DFT results

Task: estimate the r2SCAN meta-GGA result for RbTlPbO<sub>2</sub> (space group P2<sub>1</sub>/c).
Answer: cell volume per atom 23 A^3/atom

Q: What does r²SCAN+rVV10 give for LaOs2Be2 (space group I4/mmm)?
A: The cell volume per atom is 17 A^3/atom.

Task: estimate the r2SCAN meta-GGA result for SrAg<sub>2</sub>Zn<sub>2</sub> (space group I4/mmm).
Answer: cell volume per atom 22 A^3/atom

Q: What does DFT (PBE) give for RhSn<sub>4</sub> (space group I4<sub>1</sub>/amd)?
A: The cell volume per atom is 25 A^3/atom.

Q: What does r²SCAN+rVV10 give for TaSe<sub>2</sub>Cl<sub>2</sub> (space group P-1)?
A: The cell volume per atom is 24 A^3/atom.

Q: What does DFT (PBE) give for T′-phase lanthanum cuprate?
A: The cell volume per atom is 15 A^3/atom.
As measured, La2CuO4 (Cmce) has a volume of 13.58 Å³/atom (diffraction).

Task: estimate the r2SCAN meta-GGA result for Ba2NiSbO6 (space group R-3m).
Answer: cell volume per atom 14 A^3/atom

Task: estimate the r2SCAN meta-GGA result for TaMoO4 (space group C2/m).
Answer: cell volume per atom 12 A^3/atom

Q: What does r2SCAN meta-GGA give for KFeZr<sub>2</sub>Se<sub>5</sub> (space group P2<sub>1</sub>/m)?
A: The cell volume per atom is 27 A^3/atom.

Q: What does vdW-DF3-opt2 give for Na<sub>3</sub>ScTiS<sub>5</sub> (space group Cm)?
A: The cell volume per atom is 19 A^3/atom.

Q: What does r2SCAN meta-GGA give for Li<sub>4</sub>Ca<sub>3</sub>O<sub>2</sub>(BO<sub>3</sub>)<sub>2</sub> (space group C2/m)?
A: The cell volume per atom is 11 A^3/atom.

Task: estimate the r2SCAN meta-GGA result for CuMn(OH)<sub>2</sub>F<sub>2</sub> (space group Cc).
Answer: cell volume per atom 9 A^3/atom

Q: What does r2SCAN meta-GGA give for NbVC<sub>2</sub> (space group I4<sub>1</sub>/amd)?
A: The cell volume per atom is 10 A^3/atom.

Q: What does r2SCAN meta-GGA give for CsCl-type GdAl?
A: The cell volume per atom is 24 A^3/atom.

Q: What does r²SCAN+rVV10 give for Cs<sub>2</sub>AgH (space group R-3m)?
A: The cell volume per atom is 40 A^3/atom.

Q: What does r2SCAN meta-GGA give for Ta<sub>3</sub>Os<sub>2</sub>Si<sub>3</sub> (space group Cmcm)?
A: The cell volume per atom is 15 A^3/atom.

Q: What does r²SCAN+rVV10 give for RbLiBeO2 (space group Pbcm)?
A: The cell volume per atom is 14 A^3/atom.

Q: What does r2SCAN meta-GGA give for Li<sub>5</sub>Tl<sub>2</sub> (space group R-3m)?
A: The cell volume per atom is 19 A^3/atom.
Measurements on it find a volume of 18.71 Å³/atom (diffraction).

Q: What does HSE06 hybrid DFT give for Na<sub>2</sub>TiO<sub>3</sub> (space group C2/c)?
A: The cell volume per atom is 13 A^3/atom.

Q: What does r²SCAN+rVV10 give for ThAsTe (space group I4/mmm)?
A: The cell volume per atom is 27 A^3/atom.

Task: estimate the r2SCAN meta-GGA result for IrGe (space group Pnma) (no spin).
Answer: cell volume per atom 16 A^3/atom
In the lab, IrGe (Pnma) shows a volume of 15.37 Å³/atom (diffraction).

Q: What does r2SCAN meta-GGA give for ordered Mg<sub>0.25</sub>Zn<sub>0.75</sub>Se (space group I-42m)?
A: The cell volume per atom is 24 A^3/atom.

Task: estimate the r²SCAN+rVV10 result for Rb<sub>6</sub>PtS<sub>2</sub> (space group Immm).
Answer: cell volume per atom 38 A^3/atom

Q: What does r²SCAN+rVV10 give for potassium hexafluoroyttrate (K<sub>3</sub>YF<sub>6</sub>) (space group P2<sub>1</sub>/c)?
A: The cell volume per atom is 18 A^3/atom.